First-principles data

rhombohedral ordered AlAs0.5Sb0.5 [R3m], (0001) plane strained biaxially by +0.75% / DFT-LDA / E(ε) − E(0) 1.128 meV atom⁻¹ / average in-plane normal stress (+ tensile, − compressive) 0.984 GPa
trigonal Al6P5N [P31m] / LAK / conduction-band effective mass 0.40 m_0
Pt3Fe2Ni [Pmm2] / DFT (PBEsol) / magnetic moment per atom 1.20 μB per atom
rhombohedral Ti2SrB2O7 [R32] / SCAN / maximum site-projected spin moment 0.917 μ_B
monoclinic Sn2NiPdAg4 [Pm] / DFT (PBE) / mean atomic volume 18.0 Å³ per atom
α-PbO2-type magnesium dihydride, initial structure: Pbcn / r2SCAN meta-GGA / εs 9.9
hexagonal InB2As3 [P-6m2] / optB88-vdW / mean atomic volume 19.8 Å³ per atom
Nb2TaRu3 [P4/mmm] / rVV10 / mean density of states in a window of roughly ±0.2 eV centred on EF 1.026 states/eV per atom
cubic perovskite calcium titanium oxide / DFT (PBE) / lowest q = 0 optical phonon frequency ν_opt (minus sign if imaginary) -147.1 cm⁻¹
Pt2Si [P-62m], -1.2% biaxial strain in the (0001) plane / PW91 / mean density of states in a window of roughly ±0.2 eV centred on EF 0.215 states/eV per atom / E(ε) − E(0) 2.319 meV atom⁻¹ / average in-plane normal stress (+ tensile, − compressive) -2.179 GPa
monoclinic Li2AgNaH8N4 [C2], [001] axis strained uniaxially by +2.4% / DFT (PBEsol) / mean atomic volume 9.7 Å³ per atom
orthorhombic VNbN2 [Pmm2] / PET-OMat-S (machine-learned potential) / lowest q = 0 optical phonon frequency ν_opt (minus sign if imaginary) 264.3 cm⁻¹
NbWSi4 [F222] / DFT (PBEsol) / theoretical density 7.731 g/cm^3 / mean nearest-neighbour (NN) spacing 2.530 angstrom / a 4.669 angstrom / unit-cell edge length b 8.294 angstrom / length of lattice vector c 8.633 angstrom / avg. NN distance at the Nb site (14 neighbors) 2.823 angstrom
rhombohedral B2NP [R3m] / GFN1-xTB (tight binding) / c13 93.99 GPa / c33 579.8 GPa / c44 161.2 GPa
MnO [I-4m2], +1.5% biaxial strain in the (001) plane / HSEsol / maximum site-projected spin moment 3.801 μ_B [experimental value: unstrained MnO (Fm-3m): ordered moment 5 μB (for Mn, neutron diffraction)]
Mn2NiAuAs2 [R3m] / DFT (PBE) / enthalpy of formation -0.07 eV per atom
L12 scandium trialuminide [Pm-3m], (001) plane strained biaxially by -0.75% / PET-OMat-S (machine-learned potential) / E(ε) − E(0) 1.179 meV atom⁻¹ / average in-plane normal stress (+ tensile, − compressive) -1.477 GPa
hexagonal close-packed lanthanum metal, (0001) plane strained biaxially by +0.8% / PBEsol+SOC (remark: doubtful) / average vF 3.263 10⁵ m/s
NiAs-type SnPt [P6_3/mmc] / WC / mean density of states in a window of roughly ±0.2 eV centred on EF 0.373 states/eV per atom / average vF 9.547 10⁵ m/s
orthorhombic ordered Ge0.5Si0.5O2 [Cmmm], [010] axis strained uniaxially by +1% / DFT (PBEsol) / E(ε) − E(0) 1.125 meV atom⁻¹ / uniaxial stress (tension positive) 4.666 GPa
cubic ZrHfBa2O6 [Fm-3m] / DFT (PBEsol) / enthalpy of formation -3.55 eV per atom
chalcopyrite magnesium silicon arsenide [I-42d] / DFT-LDA / calculated electronic band gap 1.08 eV [experimental value: optical gap 1.83 eV (at an unstated temperature)]
Li3PS4 [I-42m], -0.75% biaxial strain in the (110) plane / PBE+D3(BJ) / calculated electronic band gap 2.79 eV
monoclinic NbTaK2O6 [Pm], (001) plane strained biaxially by -1.5% / r2SCAN meta-GGA / calculated electronic band gap 2.29 eV [experimental value: unstrained KTa0.5Nb0.5O3 (alloy): band gap 3.6 eV]